Calculated properties

L21 HfAu₂In by PBEsol => formation energy -0.44 eV/atom
Zr2TaNbN4 (P-6m2) by r2SCAN => formation energy -1.56 eV/atom
IrAl3 (P63/mmc) by r2SCAN => formation energy -0.75 eV/atom
SiGe (Imm2, orthorhombic) by r2SCAN+rVV10 => formation energy 0.13 eV/atom
ZrCoP (F4̄3m, cubic) by PBEsol => formation energy -1.06 eV/atom
TiAgCuRu (P4mm) by PBE (remark: doubtful: it includes the strain energy of another functional's geometry) => formation energy -0.10 eV/atom
Nb3VN4 (P-6m2) by r2SCAN => formation energy -1.26 eV/atom
RhGa₃ (Pm3̄m, cubic) by PBEsol => formation energy -0.17 eV/atom [experiment: RhGa3 (P42/mnm): formation enthalpy -179 kJ/mol (by direct synthesis calorimetry)]
InGaTe₂ (P4/mmm, tetragonal) by PBE => formation energy -0.26 eV/atom
Nb₂AlC MAX phase by LDA (remark: doubtful: it includes the strain energy of another functional's geometry) => formation energy -0.58 eV/atom
HfZrTi₂N₂ (Amm2, orthorhombic) by PET-OMAD-S (machine-learned potential) => formation energy -1.44 eV/atom
TaWSi4 (Cmmm) by LDA (remark: doubtful: it includes the strain energy of another functional's geometry) => formation energy -0.46 eV/atom
Ag₂CuSn (I4̄m2, tetragonal) by r2SCAN => formation energy 0.11 eV/atom
Ba₂Mg₄Sb₃As (Cm, monoclinic) by LDA => formation energy -0.85 eV/atom
PtCoNiAl₃ (P4mm, tetragonal) by PBEsol => formation energy -0.73 eV/atom
TaInS₂ (P6̄m2, hexagonal) by r2SCAN => formation energy -1.03 eV/atom
HfZrTi₂N₄ (I4̄m2, tetragonal) by PBE => formation energy -1.71 eV/atom
Zn₂Pb (Fm3̄m, cubic) by LDA => formation energy 0.33 eV/atom
beta-brass (CuZn) (Pm3̄m, cubic) by r2SCAN+SOC => formation energy -0.10 eV/atom [experiment: formation enthalpy -23 kJ/mol]
TiNbMoRh (F4̄3m, cubic) by PBEsol => formation energy -0.41 eV/atom
In3PSb2 (Imm2) by PET-OMAD-S (machine-learned potential) => formation energy -0.10 eV/atom
Hf₃ZrN₄ (P6̄m2, hexagonal) by PBEsol => formation energy -1.86 eV/atom
Ru₃OsAl₄ (Im3̄m, cubic) by PET-OMAD-S (machine-learned potential) => formation energy -0.56 eV/atom
WMoGe (R3m, rhombohedral) by PBEsol => formation energy 0.25 eV/atom
ZrTaC₂ (P4/mmm, tetragonal) by PBEsol => formation energy -0.82 eV/atom
TiSiN (I4₁md, tetragonal) by PBEsol => formation energy -0.65 eV/atom
ScInN₂ (R3m, rhombohedral) by r2SCAN (remark: doubtful: it includes the strain energy of another functional's geometry) => formation energy -0.99 eV/atom
MgZn2Se3 (I-4m2) by PBE+D4 => formation energy -0.86 eV/atom
W₂IrAg (Pmm2, orthorhombic) by PBEsol => formation energy 0.21 eV/atom
GaInSb2 (C222) by PBE+rVV10L => formation energy 0.00 eV/atom
silicon(IV) oxide (Cc, monoclinic) by r2SCAN => formation energy -3.05 eV/atom [experiment: formation enthalpy -907.4 kJ/mol (298.15 K, assessed thermochemical data)]
ZrWTi₂Si₄ (I4̄m2, tetragonal) by PBEsol => formation energy -0.29 eV/atom